According to rev-vdW-DF2, Hf₂VPt (#123) has an average volume per atom of 18 A^3/atom.

According to SevenNet-0 (machine-learned potential), La₃As₂Se (#71) has an average volume per atom of 29 A^3/atom.

According to GGA-PBEsol, V5Mo (Cmmm) has an average volume per atom of 13 A^3/atom.

According to HSE, magnesium polonide (#216) has an average volume per atom of 37 A^3/atom.

At the r²SCAN level, PtRh₃ (#123) (using the PtAu₃ cell parameters) shows a bulk resistivity × MFP, basal plane of 4.443 10⁻¹⁶ Ω m² and a ρλ product along [001] of 5.964 10⁻¹⁶ Ω m².

According to GGA-PBEsol, ScGaCO (#166) has a c13 of 100.1 GPa, a c33 of 293.4 GPa, a c44 of 87.87 GPa, a VRH Poisson's ratio of 0.243, a speed of sound (longitudinal, polycrystalline) of 8.007 km/s and a polycrystalline transverse sound velocity of 4.664 km/s.

According to HSE, Li₂SiTeO₆ (#146) has a computed smallest direct gap of 5.771 eV and a harmonic average of the effective mass of holes over crystal directions of 2.871 m₀.

At the GGA-PBEsol level, BiGaS₃ (#11) shows a lowest optical phonon frequency at Γ (imaginary shown as negative) of 31.88 1/cm, an average high-frequency dielectric constant of 8.025 and a long-wavelength index of refraction (isotropic average) of 2.833.

At the GGA-PBEsol level, HgCu (R-3m) shows a density of states within about 0.4 eV of the Fermi energy of 0.258 states/eV per atom and a frequency of the highest optical mode at Γ in the computed cell of 147.0 1/cm.

According to r²SCAN, CaPb₂SnTe₄ (#123) has a lattice parameter a of 4.566 Å, a unit-cell edge length c of 13.00 Å, a mass per unit volume of 6.640 g/cm^3, an average nearest-neighbor distance of 3.228 Å, a min. Ca–1NN distance of 3.228 Å and a d_max from Ca to its first coordination shell of 3.254 Å.

According to rev-vdW-DF2, ZnGeTe₂ (#160) has a formation energy per atom of -0.2 eV atom⁻¹.

At the HSE level, Au₅Ag (#65) shows a computed VBM–CBM gap of 0.0 eV.

According to r²SCAN, Na₂TlPSe₄ (#121) has a formation energy per atom of -0.7 eV atom⁻¹.

At the AM05 level, ordered In₀.₅Al₀.₅N (#122) (-1% [001] uniaxial strain) shows a ΔE vs. the undeformed cell of 0.499 meV per atom and a σ (uniaxial, tension positive) of -1.161 GPa.

According to r²SCAN, CsKPdCl₄ (#47) (biaxially strained by +1.5% in the (001) plane) (remark: without LO-TO splitting) has a maximum zone-center phonon frequency (no LO-TO splitting) of 318 1/cm.

According to HSE06+BSE, HfTiSnO₆ (#149) has an Eb (lowest direct exciton) of 0.612 eV and a n_BSE(589 nm) of 2.300.

At the GGA-PBEsol level, La₂Rh₃Au (#166) shows an average volume per atom of 19 A^3/atom.

According to r²SCAN, stannite Cu2ZnSiS4 (I-42m) (remark: without LO-TO splitting) has a maximum zone-center phonon frequency (no LO-TO splitting) of 501 1/cm.

At the r²SCAN level, NbWV₂Ge₂ (#99) shows a formation energy per atom of -0.2 eV atom⁻¹.

According to r²SCAN, BeTe (P42/mnm) (at 4 GPa) has an average volume per atom of 22 A^3/atom.

At the HISS level, delafossite CuFeO2 (R-3m) shows an average volume per atom of 11 A^3/atom. In the lab, CuFeO2 (R-3m) shows a volume of 11.41 Å³/atom (diffraction).

At the r²SCAN level, nickel disilicide (#225) (biaxially strained by +3.6% in the (111) plane) shows a density of states within about 0.2 eV of the Fermi energy of 0.299 states/eV per atom, a Fermi velocity averaged over the Fermi surface of 6.596 10⁵ m/s, a directionally averaged bare plasma frequency of 5.606 eV, an intraband plasma frequency ωp (E ∥ ab) of 5.778 eV, a free-carrier plasma energy in the c direction of 5.247 eV and a bulk resistivity × MFP, directional mean of 12.73 10⁻¹⁶ Ω m². When unstrained NiSi2 (Fm-3m) is measured, the plasma energy is 4.6 eV.

According to RPA@r2SCAN, NiHf (#11) (remark: doubtful: it includes the strain energy of another functional's geometry) has a formation energy per atom of -0.5 eV atom⁻¹. Experiment gives NiHf (Cmcm) a formation enthalpy of -96.6 kJ/mol (298 K, direct synthesis calorimetry).

According to rSCAN, ordered Ba₀.₅Sr₀.₅Ag₂S₂ (#12) (remark: doubtful: it includes the strain energy of another functional's geometry) has a ΔE_mix vs. P-3m1 SrAg₂S₂ and P-3m1 BaAg₂S₂ of 6.439 meV per atom.

According to DFT-LDA, Fe₂GaB₂ (#10) has a density of states within about 0.4 eV of the Fermi energy of 0.459 states/eV per atom, a spin polarization P close to the Fermi level of -14.39 % and a maximum spin magnetic moment on a single atom of 1.426 μ_B.

According to HSE06@PBE, MgZn₂Se₃ (#156) has a computed smallest direct gap of 2.555 eV.

At the r2SCAN+rVV10 level, Fe3Ni3SbAs2 (P-62m) (remark: not the ground state) shows a net magnetization of 0.9 μB/atom.

At the GGA-PBEsol level, sodium hexachlorotitanate (#164) shows a lowest optical phonon frequency at Γ (imaginary shown as negative) of -74.49 1/cm, an average high-frequency dielectric constant of 3.404 and a long-wavelength index of refraction (isotropic average) of 1.845.

At the GGA-PBEsol level, Ti₂AuZn (#139) (remark: without LO-TO splitting) shows a maximum zone-center phonon frequency (no LO-TO splitting) of 281 1/cm.

According to r2SCAN+rVV10+SOC, pyrite-type PbO2 (Pa-3) (+4.5% shear strain between [110] and [001]) has a ΔE vs. the undeformed cell of 6.152 meV per atom and a τ_shear of 3.435 GPa.

According to r²SCAN, PbCdSn₂Se₄ (#12) has a lowest optical phonon frequency at Γ (imaginary shown as negative) of 22.97 1/cm.

According to r²SCAN, Zn₂Ge (#225) has a computed VBM–CBM gap of 0.0 eV.